Q: What does SCAN+rVV10 give for TlGaSSe in C2/m?
A: The atomic volume is 25 Å³/atom.

Task: estimate the optB86b-vdW result for SeOF$_2$ (selenium oxydifluoride) in P1.
Answer: atomic volume 17 Å³/atom
When SeOF2 (Pca21) is measured, the volume is 16.44 Å³/atom (diffraction).

Q: What does PET-MAD-S 1.6+D3(BJ) (machine-learned potential) give for InGa$_4$P$_5$ in Imm2?
A: The atomic volume is 21 Å³/atom.

Q: What does OFR2 give for Sr$_2$CuAl in R3m?
A: The atomic volume is 33 Å³/atom.

Task: estimate the PET-OMat-S (machine-learned potential) result for CuAgO in Cmcm.
Answer: atomic volume 14 Å³/atom

Q: What does DFT (r2SCAN) give for Mg$_3$Y$_3$AuSi$_2$ in P$\bar{6}$2m?
A: The atomic volume is 22 Å³/atom.

Q: What does HISS give for GaBi (gallium bismide) in Fm$\bar{3}$m?
A: The atomic volume is 26 Å³/atom.

Q: What does DFT-LDA give for CuAgGa$_2$Br$_8$ in C2 (under 6 GPa)?
A: The atomic volume is 23 Å³/atom.

Q: What does OFR2 give for Na3AlGa2O6 in C2/m?
A: The atomic volume is 10 Å³/atom.

Task: estimate the DFT (PBEsol) result for NaScTiPbO$_6$ in R3.
Answer: atomic volume 12 Å³/atom

Task: estimate the DFT (r2SCAN) result for InGa4P2Sb3 in R3m (at 1 GPa).
Answer: atomic volume 26 Å³/atom

Task: estimate the DFT (PBEsol) result for NaLiBe$_2$Sb$_2$ in P$\bar{3}$m1 (under uniaxial strain of +2.4% in the [11$\bar{2}$0] direction).
Answer: atomic volume 20 Å³/atom

Q: What does DFT (r2SCAN) give for W$_2$O$_3$ (ditungsten trioxide) in R$\bar{3}$c?
A: The atomic volume is 11 Å³/atom.

Q: What does PBEsol+D3(BJ) give for KAlTe$_2$ in I4/mcm?
A: The atomic volume is 29 Å³/atom.

Task: estimate the r2SCAN+SOC result for Ti$_3$MoSi$_2$ in Fmm2 (under uniaxial strain of +1% in the [010] direction).
Answer: atomic volume 15 Å³/atom

Task: estimate the SevenNet-0 (machine-learned potential) result for ε-dititanium nitride.
Answer: atomic volume 12 Å³/atom
Experimentally, it has a volume of 12.37 Å³/atom (diffraction).